DFT results

formula & symmetry & case & experiment & theory & volume [Å³ per atom] \\
\hline
β-Si3N4 & P63/m & - & volume = 10.39 Å³/atom (150 K, diffraction) & SevenNet-0 (machine-learned potential) & 10.6 \\
Ga4TeSeS2 & P3m1 & - & - & PBE+D3(BJ) & 24.5 \\
Ag2CoAl & P3m1 & - & - & PET-OMat-S (machine-learned potential) & 15.4 \\
CuGe2SnO5 & P3m1 & - & - & rev-vdW-DF2 & 14.8 \\
ZnSiO3 (zinc metasilicate) & Cm & - & ZnSiO3 (C2/c): volume = 11.05 Å³/atom (diffraction) & rigid-ion Morse (force field) & 10.0 \\
Ba2BiTaO6 & P21/c & - & - & MACE-MPA-0+D3(BJ) (machine-learned potential) & 15.9 \\
SnGe3Si12 & R3m & (0001) in-plane biaxial strain of -0.75% & - & PET-MAD-S 1.6 (machine-learned potential) & 21.2 \\
TiNiSi4 & Amm2 & under 7.5 GPa & - & PBEsol & 12.4 \\
Li2FeC2O6 & P21/c & - & - & PBE+U & 13.4 \\
HfZr2WF12 & R-3m & - & - & PBEsol & 17.3 \\
LaBi2FeO6 & R3 & under 5 GPa & - & PBEsol & 13.9 \\
GaP (gallium monophosphide) & - & - & volume = 20.24 Å³/atom (diffraction) & GFN1-xTB (tight binding) & 22.5 \\
Hf2ZrS5Se & P3m1 & (0001) in-plane biaxial strain of -0.75% & - & PBE+D3(BJ) & 21.8 \\
laitakarite (Bi4Se3) & R-3m & +0.8% biaxial strain in the (0001) plane & unstrained Bi4Se3 (R-3m): volume = 30.08 Å³/atom (diffraction) & PET-OMAD-S+D3(BJ) (machine-learned potential) & 28.1 \\
HfW2TaSi4 & Pm & - & - & PBEsol & 14.9 \\
Cd2SeTe & Pmn21 & - & - & Stillinger-Weber (force field) & 30.7 \\